| Crystal | Space group | Case | Functional | Remark | Result | lab value |
|---|---|---|---|---|---|---|
| Ge<sub>2</sub>SiO<sub>6</sub> | Ibam, No. 72 | - | r2SCAN meta-GGA | with most of the surface rearranged | elongation of the equilibrium crystal shape 1.02; Wulff shape flatness 1.09; proportion of the equilibrium particle surface occupied by the dominant facet type 54 %; ⟨γ⟩_Wulff 1.033 J m-2; energy of formation for a particle 5 nanometres in size -2.011 eV/atom; Wulff crystal sphericity 0.88 | - |
| La16IrSi11 | P-4 | - | r2SCAN meta-GGA | - | average volume per atom 28.9 Å^3/atom | - |
| Li<sub>2</sub>FeBO<sub>4</sub> | C222<sub>1</sub>, No. 20 | - | HSE06 hybrid DFT | - | magnetic moment per atom 0.00 μB/atom | - |
| BaB<sub>6</sub> | Pm-3m, No. 221 | (1 0 0) slab | r2SCAN meta-GGA | - | WF 2.40 eV | work function 3.4 eV ((100) face, 300 K, field-emission retarding potential) |
| dolomite-type SrSn(BO<sub>3</sub>)<sub>2</sub> | - | - | r2SCAN meta-GGA | - | electron polaron level depth (E<sub>CBM</sub> − ε<sub>pol</sub>) 2.37 eV; self-trapping energy of the electron polaron 0.65 eV | - |
| Ag<sub>4</sub>ZrSe<sub>4</sub> | I-42m, No. 121 | - | r2SCAN+rVV10 | - | modulus of rigidity 11 GPa; elastic modulus 31 GPa | - |
| Ho<sub>5</sub>CuS<sub>4</sub> | C2/m, No. 12 | - | r2SCAN meta-GGA | 4f moments left out | magnetic moment per atom 0.00 μB/atom | - |
| Ca6RuO7(OH) | I4mm | - | r2SCAN meta-GGA | - | magnetic moment per atom 0.00 μB/atom | - |
| Ni<sub>4</sub>B<sub>3</sub> | C2/c, No. 15 | - | r2SCAN meta-GGA | - | average volume per atom 8.3 Å^3/atom | volume 8.52 Å³/atom (diffraction) |
| MgZr<sub>4</sub>C<sub>3</sub> | R-3m, No. 166 | - | r2SCAN meta-GGA | - | D<sub>calc</sub> 5.50 g/cm3; energy above the lowest-energy combination of other phases 16 meV/atom; E<sub>coh</sub> per atom 6.71 eV/atom; total DOS at the Fermi energy 0.30 per eV per atom | - |
| V2SiO5 | I41/amd | - | HSE06 hybrid DFT | - | maximum local magnetic moment 1.49 μ_B; volume magnetization μ<sub>0M</sub> 0.00 T; lowest energy among non-FM spin configurations, referenced to FM -119 meV per magnetic atom | - |
| K<sub>2</sub>Mo<sub>2</sub>O<sub>7</sub> | P-1, No. 2 | (0 0 1) slab | the study of adsorption in HSE06+D4 (starting from r2SCAN's structures) | - | ΔE<sub>ads</sub>(OH) at the HSE06-D4 level 2.82 eV | - |
| Be<sub>2</sub>Sn<sub>2</sub>As<sub>3</sub>P | C2, No. 5 | - | HSE06 hybrid DFT | - | magnetic moment per atom 0.00 μB/atom | - |
| Sc<sub>2</sub>Hf<sub>3</sub>N<sub>4</sub> | C2/m, No. 12 | (0 1 0) slab | RPBE | on (010), next to Hf and Sc | dissociation barrier of adsorbed CO (RPBE) 0.35 eV; CO dissociation TS energy (RPBE) -2.771 eV; RPBE energy of CO fragments coadsorbed on neighboring sites -3.23 eV | - |
| Na<sub>4</sub>PbO<sub>4</sub> | P-1, No. 2 | - | r2SCAN meta-GGA | - | modulus of rigidity 23 GPa; elastic modulus 59 GPa | - |
| Y<sub>3</sub>ZnC<sub>3</sub> | Pmma, No. 51 | (0 0 1) slab | r2SCAN+D4 | - | surface energy 1.45 J m-2 | - |
| Ta<sub>2</sub>MoIr | P4<sub>2</sub>/mmc, No. 131 | (2 2 1) slab | r2SCAN meta-GGA | - | WF 4.18 eV | - |
| ZrNi<sub>4</sub>In | F-43m, No. 216 | (1 1 0) slab, NM calculation | DFT (PBEsol) | - | surface energy 2.05 J m-2 | - |
| Ti<sub>2</sub>SiAs<sub>3</sub> | P-4m2, No. 115 | (0 0 1) slab | r2SCAN meta-GGA | - | surface energy 0.93 J m-2 | - |
| Bi<sub>4</sub>Ge<sub>5</sub>IrO<sub>18</sub> | Pm, No. 6 | - | r2SCAN meta-GGA | the magnetic order is undecided | maximum local magnetic moment 0.37 μ_B; volume magnetization μ<sub>0M</sub> 0.03 T; lowest energy among non-FM spin configurations, referenced to FM 0.0 meV per magnetic atom | - |
| Li2MnSiO4 | Pmn21 | - | r2SCAN meta-GGA | - | modulus of rigidity 47 GPa; elastic modulus 120 GPa | - |
| YbNiH<sub>3</sub> | Pm-3m, No. 221 | - | r2SCAN meta-GGA | - | D<sub>calc</sub> 9.22 g/cm3; energy above the lowest-energy combination of other phases 14 meV/atom; E<sub>coh</sub> per atom 3.28 eV/atom; total DOS at the Fermi energy 0.48 per eV per atom | - |
| petzite Ag3AuTe2 | - | - | r2SCAN+rVV10 | - | D<sub>calc</sub> 9.25 g/cm3; energy above the lowest-energy combination of other phases 2 meV/atom; E<sub>coh</sub> per atom 3.13 eV/atom | density 8.925 g/cm³ (petzite, natural mineral, specific gravity) |
| CaZrV<sub>2</sub>O<sub>8</sub> | I-4m2, No. 119 | - | r2SCAN meta-GGA | - | D<sub>calc</sub> 3.97 g/cm3; energy above the lowest-energy combination of other phases -11 meV/atom; E<sub>coh</sub> per atom 6.39 eV/atom | - |
| Co<sub>3</sub>Al<sub>3</sub>Si<sub>4</sub> | Im-3m, No. 229 | - | DFT (PBEsol) | - | bulk modulus K 160 GPa | - |
| Y<sub>2</sub>RuIn | Fm-3m, No. 225 | - | r2SCAN meta-GGA | - | formation energy per atom -0.40 eV/atom | - |
| Ba4In2Te2Se5 | P4/mbm | - | r2SCAN+rVV10 | - | elongation of the equilibrium crystal shape 1.27; Wulff shape flatness 1; proportion of the equilibrium particle surface occupied by the dominant facet type 26 %; ⟨γ⟩_Wulff 0.61 J m-2; energy of formation for a particle 5 nanometres in size -1.573 eV/atom; Wulff crystal sphericity 0.96 | - |
| Zr6Pb2O | P4/mnc | (201) surface | r2SCAN meta-GGA | - | surface energy 1.36 J m-2 | - |
| 2H-MoS<sub>2</sub> | - | neutral vacancy on the molybdenum sublattice (V<sub>Mo</sub>) | r2SCAN+rVV10 | - | net moment change per monovacancy (ΔM<sub>vac</sub>) 0.00 μ_B | - |
| KAlSb<sub>4</sub> | Pnma, No. 62 | (1 0 1) slab | r2SCAN+rVV10 | perhaps lowered by a distortion | surface energy 0.56 J m-2 | - |
| B<sub>2</sub>AsP | I-42d, No. 122 | - | r2SCAN meta-GGA | - | average volume per atom 12.6 Å^3/atom | - |
| Cu2ZnSiTe3S | Cm | Cr on Si's site | r2SCAN, against HSE06's band edges | - | acceptor energy level E<sub>A</sub> measured from the top of the valence band 0.59 eV; ionisation energy of the defect's deepest level with respect to the closer band edge 0.52 eV; photon energy ħω_max at the maximum of the defect emission band 0.49 eV; defect capture barrier E<sub>b</sub> (classical) 0.64 eV | - |